Calculated properties

At the HSE06 hybrid DFT level, the (100) surface of Mn2CoAl2B2 (space group Cmmm) (4.3 Å film) shows a density of states within about 0.2 eV of the Fermi level of 0.205 states/eV per atom, a spin polarisation near the Fermi level of 41.42 % and a largest spin moment on one atom of 3.616 μB.
According to r2SCAN meta-GGA, LaNiSb (space group P6$_{3}$/mmc) has a lattice constant a of 4.397 Å and a lattice constant c of 8.536 Å. As measured, it has a = 4.406, c = 8.396 Å (X-ray powder diffraction).
According to N12, Sr$_{3}$NBi (space group P6$_{3}$/mmc) (remark: doubtful: it includes the strain energy of another functional's geometry) has a formation energy of -0.7 eV per atom.
At the BEEF-vdW level, HfPd$_{2}$ (space group I4/mmm) shows a density of states within about 0.4 eV of the Fermi level of 0.562 states/eV per atom.
According to DFT (PBEsol), Li$_{2}$BaGeO$_{4}$ (space group I-42m) has an elastic constant C33 of 115.3 GPa, an elastic constant C44 of 30.21 GPa, a Poisson's ratio (Hill average) of 0.314, a longitudinal speed of sound in a polycrystal of 5.289 km/s, a transverse speed of sound in a polycrystal of 2.755 km/s and an elastic Debye temperature of 392.2 K.
According to MACE-MPA-0 (machine-learned potential), Hf$_{2}$Au$_{2}$In (space group P4$_{2}$/mnm) has a formation energy of -0.4 eV per atom.
At the r2SCAN meta-GGA level, a neutral mercury antisite on the tellurium site (next to 3 Cd and 1 Hg) in Cd$_{4}$HgS$_{3}$Te$_{2}$ (space group Cm) (cell size N$_{atoms}$ = 30) shows a computed widest gap near the Fermi level of 0.885 eV and a computed gap between filled and empty levels of 0.885 eV.
According to r2SCAN meta-GGA, PdAu4Ag4 (space group I4/mmm) has a volume of 17 Å³ per atom.